First-principles data

At the HSE06 level, the (110) surface of Co₄Pt₅Zn (space group P4/mmm, tetragonal) (3.8 Å thick film) (remark: doubtful: the cells may be in different spin or electronic states, so their differences needn't come from the stated change) shows a density of states within about 0.2 eV of the Fermi level of 0.301 states/eV per atom, a spin polarisation near the Fermi level of -33.11 % and a largest spin moment on one atom of 2.557 μB.
According to HSE06, the (110) surface of Rb2KOCl (space group Cmcm) (11.8 Å film) has an electron affinity of 0.90 eV.
At the BLYP level, the (100) surface of RuPdGeSi (space group Pmn2₁, orthorhombic) (9.4 Å thick film) (remark: doubtful: it includes the strain energy of another functional's geometry) shows a surface energy of 1.09 J/m2.
At the r2SCAN+rVV10 level, a neutral niobium vacancy (V_Nb) in NbCr (space group Pm-3m, cubic) (32-atom cell, Cr-rich growth conditions) shows a defect formation energy of 5.36 eV.
At the rVV10 level, CdSn₇O₈ (space group Pmm2, orthorhombic) shows a bulk modulus of 32 GPa.
According to PET-OMat-S (machine-learned potential), Rb₂TiSb₂ (space group Ibam, orthorhombic) has a volume of 41.6 Å³/atom.
According to optB88-vdW, the (100) surface of Mg₄PtCu (space group I422, tetragonal) (6.4 Å thick film) (remark: doubtful) has a density of states within about 0.2 eV of the Fermi level of 0.369 states/eV per atom.
At the rMS-RPBEl level, bismuth incorporated on the silicon sublattice (Bi_Si) (9-fold site) in ScRuSi (space group P-62m, hexagonal) (site fraction 1/9) (remark: doubtful: it includes the strain energy of another functional's geometry) shows a substitution energy of 1.65 eV.
At the r2SCAN+D3(BJ) level, Li₄H₁₆AsP₃C₄O₁₂ (space group P1, triclinic) shows an energy of formation of -1.27 eV/atom.
According to vdW-DF-cx, germanium incorporated on the nitrogen sublattice (Ge_N) (site 2 of 2) in orthorhombic MgSiN₂ (site fraction 1/16) has a calculated widest gap near the Fermi level of 2.009 eV and a calculated gap between filled and empty levels of 0.301 eV. In the lab, undoped MgSiN2 (wurtzite-type superstructure, orthorhombic, Pna21) shows a band gap of 5.6 eV (powder, X-ray absorption and emission spectroscopy).
At the LDA level, HfTaTeSSe₂ (space group C2/m, monoclinic) (remark: doubtful: it includes the strain energy of another functional's geometry) shows an energy of mixing from HfTaS2Se2 and HfTaTe2Se2 in the P2/m structure of 6.978 meV/atom.
According to r²SCAN, a neutral Ga-on-Zn antisite in BaZn2GaP (space group I4mm) (25-atom cell) has a density of states within about 0.4 eV of the Fermi level of 0.178 states/eV per atom.
According to PBEsol, the (001) surface of In₂BiTe (space group Cmcm, orthorhombic) (12.3 Å thick film) has a surface energy of 0.23 J/m2.
According to PBEsol, BaAu2SiSe4 (space group I222) has a hole mass (harmonic mean over directions) of 0.321 m_e, a shear modulus (Hill average) of 9.65 GPa, a Young's modulus (Hill average) of 26.39 GPa, a Poisson's ratio (Hill average) of 0.368 and a longitudinal speed of sound in a polycrystal of 2.587 km/s.
At the PBEsol level, the (0001) surface of Mg₂RuIn (space group P6₃/mmc, hexagonal) (8.3 Å thick film) (remark: doubtful) shows a work function of 3.39 eV.
According to HSE06, silicon incorporated on the aluminum sublattice (Si_Al) in Ta₃Al₂C (space group P4₁32, cubic) (site fraction 1/8) (remark: doubtful: it includes the strain energy of another functional's geometry) has a substitution energy of 0.47 eV.